{"compound": "orthorhombic FeRhZr2", "space_group": "Cmmm, #65", "method": "MACE-MPA-0 (machine-learned potential)", "volume per atom [Å^3/atom]": 17.0}
{"compound": "trigonal PbRu2S6", "space_group": "P-31m, #162", "method": "r2SCAN+SOC", "volume per atom [Å^3/atom]": 18.8}
{"compound": "cubic AsCu3S4", "space_group": "P-43m, #215", "method": "revTPSS", "volume per atom [Å^3/atom]": 17.4, "experimental value": "AsCu3S4 (Pmn21): volume 18.46 Å³/atom (diffraction)"}
{"compound": "hexagonal InPbSb", "space_group": "P63mc, #186", "system": "+3% (0001) biaxial strain", "method": "TM", "volume per atom [Å^3/atom]": 30.8}
{"compound": "trigonal Co3CrSb4", "space_group": "P-3m1, #164", "system": "parallel spins", "method": "DFT (LDA)", "volume per atom [Å^3/atom]": 16.7}
{"compound": "orthorhombic CNRb", "space_group": "Pmmn, #59", "method": "hybrid DFT (HSE06)", "volume per atom [Å^3/atom]": 26.9}
{"compound": "tetragonal CdNRhSr2", "space_group": "P4/mmm, #123", "method": "HSEsol", "volume per atom [Å^3/atom]": 22.2}
{"compound": "Ti6Co5Ni", "space_group": "Immm", "method": "EAM (force field)", "volume per atom [Å^3/atom]": 14.2}